[DFT-PBEsol] tetragonal Cs2NaAuCl6 [I4/mmm, tetragonal], biaxially strained by -1.2% in the (110) plane: electron effective mass = 1.59 m_e
[DFT (LDA)] monoclinic In4N2PSb [Cm, monoclinic], biaxially strained by -1% in the (001) plane: calculated band gap = 0.0 eV
[MACE-MPA-0 (machine-learned potential)] monoclinic ordered Sr0.5Ca0.5Al2Si2 [P2/m, monoclinic], biaxially strained by -1% in the (001) plane: volume = 22 Å³/atom
[DFT-PBEsol] tetragonal ordered Hf0.5Zr0.5C [P4/mmm, tetragonal], -3.6% strain along the [001] axis, no transverse cell relaxation: mean distance to the nearest neighbour = 2.236 Å, shortest distance from Zr to its first shell of neighbours = 2.236 Å, longest distance from Zr to its first shell of neighbours = 2.319 Å
[DFT-PBE] orthorhombic ordered Ba0.5Sr0.5TaO3 [Amm2, orthorhombic], 8 GPa: lattice constant a = 7.704 Å, lattice constant b = 3.136 Å, lattice constant c = 10.76 Å, density = 8.723 g/cm³, mean distance to the nearest neighbour = 2.155 Å, shortest distance from O to its first shell of neighbours = 1.999 Å
[DFT-PBE] BiSbSeTe2, free-standing 2D crystal: hole mass (harmonic mean over directions) = 0.311 m_e, mean in-plane Young's modulus of the sheet = 59.05 N/m
[DFT-PBE] SnHfO4 [Cmmm]: shear modulus (Hill average) = 92.43 GPa, Young's modulus (Hill average) = 236.7 GPa
[PET-OMAD-S (machine-learned potential)] wurtzite ZnSe: volume = 22 Å³/atom [observed: volume 22.39 Å³/atom (diffraction)]
[DFT-PBEsol] trigonal HfSi5C5Sn [P3m1, trigonal]: formation energy = 0.1 eV/atom
[MACE-MPA-0 (machine-learned potential)] rock-salt ZrN, biaxially strained by +1.5% in the (001) plane: lowest optical phonon at the zone centre (negative if imaginary) = 382.8 cm⁻¹
[rSCAN] 2H-BaMnO3 [P63/mmc, hexagonal] (remark: not the ground state): largest spin moment on one atom = 2.832 μB [observed: ordered moment 1.31 μB (for Mn, 1.7 K, neutron powder diffraction)]
[DFT-PBEsol] orthorhombic LaAlO3 [Imma, orthorhombic], ε_[001] = +2%, uniaxial: calculated smallest direct gap = 3.636 eV [observed: unstrained LaAlO3 (R-3c): band gap 5.6 eV (single crystal, optical measurement)]